Computed values

| formula | space group | case | functional | remark | result | experiment |
|---|---|---|---|---|---|---|
| Co2Al | P-3m1 | - | SevenNet-l3i5 (machine-learned potential) | - | lowest Γ-point phonon frequency excluding acoustic modes (imaginary reported as negative) 159.4 1/cm | - |
| tetragonal strontium tin titanium oxide Sr₂SnTiO₆ | P4/mmm | started as P4mm | DFT (PBE) | doubtful: it includes the strain energy of another functional's geometry | ΔE relative to P4/mmm -0.02 meV/atom | - |
| Cd2SnMgO4 | P4mm | - | MACE-MPA-0 (machine-learned potential) | - | E_form -1.41 eV/atom | - |
| hexagonal GeO₂ | - | - | PBE0 | - | computed band gap 6.10 eV | band gap 6.6 eV (hexagonal, quartz type) |
| hexagonal indium sulfide InS | P6̄m2 | on the lattice of InSe | HSE06@PBE | - | computed minimum direct band gap 1.033 eV | unstrained InS (Pnnm): smallest direct gap 2.44 eV (single crystal, 300 K, optical measurements) |
| tetragonal SrNa₄Se₂I₂ | P4/mmm | - | DFT (PBEsol) | - | Θ_D (elastic) 133.8 K | - |
| trigonal yttrium cadmium selenide Y₂CdSe₄ | P3m1 | P3m1 order with 25% unlike pairs | DFT (PBEsol) | - | E_form -1.13 eV/atom | - |
| trigonal In₆AsSb₅ | P3m1 | +3% biaxial strain in the (0001) plane, other dimensions held | r2SCAN meta-GGA | doubtful: the gap is so narrow that the bands may be crossed or inverted | computed minimum direct band gap 0.094 eV | - |
| CsBa2AsBr2 | P-6m2 | -1.5% biaxial strain in the (0001) plane | DFT (PBE) | - | E_strain 2.669 meV/atom; avg. in-plane stress (+ = tension) -0.687 GPa | - |
| cubic AlLaO₃ | - | +1% biaxial strain in the (001) plane | GW (G0W0 from PBE) | - | computed band gap 4.38 eV | unstrained AlLaO3 (amorphous): band gap 5.6 eV |
| orthorhombic zirconium titanium silicide ZrTiSi₂ | Pmmm | at 16 GPa | r2SCAN meta-GGA | - | a 3.697 angstrom; b lattice parameter 3.811 angstrom; c 4.144 angstrom; density 5.553 g/cc; average nearest-neighbor distance ⟨d_NN⟩ 2.655 angstrom; shortest Ti nearest-neighbour distance 2.655 angstrom | - |
| monoclinic Mg₄SSe₃ | Pm | -3.6% uniaxial strain along [001] | DFT (PBEsol) | - | longest center-to-vertex distance in the Se coordination polyhedron 2.580 angstrom; strain averaged over the two transverse directions 1.320 % | - |
| tetragonal manganese ruthenium platinum nitride Mn₆RuPtN₂ | P4/mmm | - | MACE-MPA-0 (machine-learned potential) | without LO-TO splitting | ω_max(Γ) 579 1/cm | - |
| orthorhombic hafnium zirconium titanium nitride HfZrTi₂N₄ | Pmmm | - | MACE-MPA-0 (machine-learned potential) | - | compression modulus 261 GPa | - |
| trigonal Zn₄S₂SeTe | P3m1 | - | r2SCAN meta-GGA | - | atomic volume 22.5 Å3/atom | - |
| trigonal In₂CS | P3m1 | - | HSE06 hybrid DFT | - | computed band gap 0.56 eV | - |